Computed values

optB88-vdW predicts that Mn2Ni4SiGe (space group #123) has a net spin moment of 0.89 Bohr magnetons per atom. LDA gives Na2SeS (space group #186) a theoretical smallest valence-to-conduction band gap at the same k-point of 0.649 eV. PBEsol predicts that L21 Ni2MnIn has a ρ of 9.056 g/cm³, a mean NN distance of 2.576 Å, a unit-cell edge length a of 5.950 Å and an avg. NN distance at the In site (8 neighbors) of 2.576 Å. Experiment gives it a = 6.069 Å (cubic L2_1 austenite, powder, 300 K, XRD). PET-OMat-S (machine-learned potential) predicts that boron nitride (space group #216) has a mean atomic volume of 5.9 Å^3/atom. Experiment gives it a volume of 5.91 Å³/atom (diffraction). PET-MAD-S 1.6 (machine-learned potential) gives CsCdInP2 (space group #12) a mean atomic volume of 30.8 Å^3/atom. SevenNet-l3i5 (machine-learned potential) predicts that Cu2CdSnTe4 (space group #40) has a B0 of 42 GPa. PBEsol+DMFT gives Mn4GeC2As (space group #187) a largest long-lived d-shell local moment in the paramagnetic state of 1.233 μ_B, a maximum instantaneous local moment of a d shell of 2.227 μ_B and a quasi-particle mass in units of the bare band mass of 2.793. PBEsol predicts that CdZnSeTe (space group #9) has a mean atomic volume of 27.9 Å^3/atom. r²SCAN gives indium(III) antimonide (space group #194) (at 1 gigapascals) a ρ of 7.001 g/cm³, a mean NN distance of 3.040 Å and a shortest distance between indium and a neighbouring atom of 3.040 Å. As measured, InSb (F-43m) at ambient pressure has a density of 5.77 g/cm³ (300 K). PBEsol gives Fe2Pd3Ni3 (space group #6) (-0.75% (001) biaxial strain) a density of states N(E) averaged over approximately EF ± 0.2 eV of 1.030 states/eV per atom, a spin polarization near the Fermi level of -62.17 %, a highest spin magnetic moment among all atomic sites of 2.737 μ_B, a strain energy Es of 1.763 meV atom⁻¹ and an average in-plane stress (σxx + σyy)/2 (tensile > 0) of -2.976 GPa. r²SCAN gives Cs3CuGe4 (space group #59) a theoretical band-gap energy of 1.14 eV. vdW-DF2 predicts that Nb5CrN6 (space group C2/m) (remark: not the ground state) has a net spin moment of 0.21 Bohr magnetons per atom. HSE06 gives Na2AgAuTe2 (space group P-6m2) a density of states N(E) averaged over approximately EF ± 0.4 eV of 0.030 states/eV per atom. r²SCAN gives Ti6CuRhPt4 (space group #65) a mean atomic volume of 15.0 Å^3/atom. LDA gives SrBaO4 (space group C2/m) (remark: doubtful: it includes the strain energy of another functional's geometry) an E_form of -2.21 eV atom⁻¹. PET-OMat-S (machine-learned potential) predicts that TiScO3 (space group #221) has a minimum optical phonon frequency ω_min at the Γ point (imaginary modes negative) of -210.5 cm^-1. MACE-MPA-0 (machine-learned potential) gives Sc4Li3Zn (space group #123) (in the Sc4Pd3Zn lattice) a Hill-averaged shear modulus GH of 20.10 GPa, a Young's modulus E in the Hill approximation of 54.23 GPa, a stiffness matrix element C11 of 69.61 GPa, a stiffness matrix element C12 of 55.70 GPa, a stiffness matrix element C13 of 52.40 GPa and a stiffness matrix element C33 of 79.52 GPa. GFN1-xTB (tight binding) predicts that B4N3P (space group Amm2) has a mean atomic volume of 7.4 Å^3/atom. PET-OMAD-S (machine-learned potential) predicts that Sc4BiS3 (space group #139) (-2% [110] uniaxial strain) has a strain energy Es of 2.365 meV atom⁻¹ and a uniaxial stress (tension positive) of -1.922 GPa. r²SCAN gives Sn6Al2PN (space group #12) a mean atomic volume of 22.0 Å^3/atom. PBEsol+DMFT gives PdPtZnTe6 (space group P312) (on the lattice of PdPtNiTe6) a largest long-lived d-shell local moment in the paramagnetic state of 0.041 μ_B, a maximum instantaneous local moment of a d shell of 0.802 μ_B and a quasi-particle mass in units of the bare band mass of 1.008. PBEsol gives Nb6Co5Cu (space group #71) a density of states N(E) averaged over approximately EF ± 0.4 eV of 1.037 states/eV per atom, a spin polarization near the Fermi level of 4.36 % and a highest spin magnetic moment among all atomic sites of 1.346 μ_B. HSE06 predicts that RhAsS (space group #31) has a theoretical band-gap energy of 0.84 eV. As measured, RhAsS (phase not stated) has a band gap of 1.2 eV. PBEsol+D3(BJ) predicts that AuZn2Pb (space group #123) has a theoretical band-gap energy of 0.00 eV.